Simulation summary

compound & symmetry & case & functional & remark & result & measured \\
\hline
Cd3In2Pt3 & Pmm2, No. 25 & - & PET-OMAD-S (machine-learned potential) & - & formation energy -0.19 eV/atom & - \\
ZrTaPtZn & P4mm & - & rev-vdW-DF2 & - & mean density of states in a window of roughly ±0.2 eV centred on EF 0.905 states/eV per atom; average Fermi velocity 3.848 10⁵ m/s & - \\
Cd4S3Se & P3m1 & - & r2SCAN meta-GGA & - & lattice parameter a 4.207 Å; unit-cell parameter c 13.69 Å; crystal density 4.944 g/cm³; mean distance to the closest neighbouring atom 2.560 Å & - \\
AsIn3P2 & Imm2, No. 44 & under uniaxial strain of +4.5% in the [100] direction, other dimensions fixed & HSE06 hybrid DFT & - & calculated band-gap energy 0.49 eV & - \\
In3GaSe3S & P3m1 & +2.4% biaxial strain in the (0001) plane & vdW-DF-cx & - & cell volume per atom 28.2 Å³ per atom & - \\
alpha-magnesium metal & - & - & PET-OMat-S (machine-learned potential) & - & cell volume per atom 22.7 Å³ per atom & volume = 23.79 Å³/atom (diffraction) \\
AsCoEr4 & P4/mcc, No. 124 & - & DFT (PBE) & - & cell volume per atom 23.8 Å³ per atom & - \\
1T-hafnium disulphide & P-3m1, No. 164 & +0.5% (0001) biaxial strain & DFT-LDA & without LO-TO splitting & ω_max(Γ) 332 cm^-1 & unstrained HfS2 (P-3m1): highest zone-centre phonon = 338 cm⁻¹ (Raman at room temperature) \\
NbSi2Ti & Pmmm, No. 47 & - & DFT-LDA & - & formation energy -0.52 eV/atom & - \\
BrCuTe2 & P21/c, No. 14 & - & PBE+D3(BJ) & - & crystal density 6.020 g/cm³; mean distance to the closest neighbouring atom 2.507 Å; lattice parameter a 8.410 Å; unit-cell parameter b 4.788 Å; unit-cell parameter c 12.25 Å; conventional unit-cell parameter β 116.9 degrees & a = 8.345, b = 4.928, c = 15.733 Å (single crystal, 293 K, single-crystal X-ray diffraction, on the paper's own axes) \\
S3TeV2 & Imm2, No. 44 & - & PBE+D3(BJ) & - & formation energy -0.81 eV/atom & - \\
HfZrN2 & P-6m2 & -2% biaxial strain in the (0001) plane & DFT (PBEsol) & - & lattice strain perpendicular to the (0001) planes 1.059 % & - \\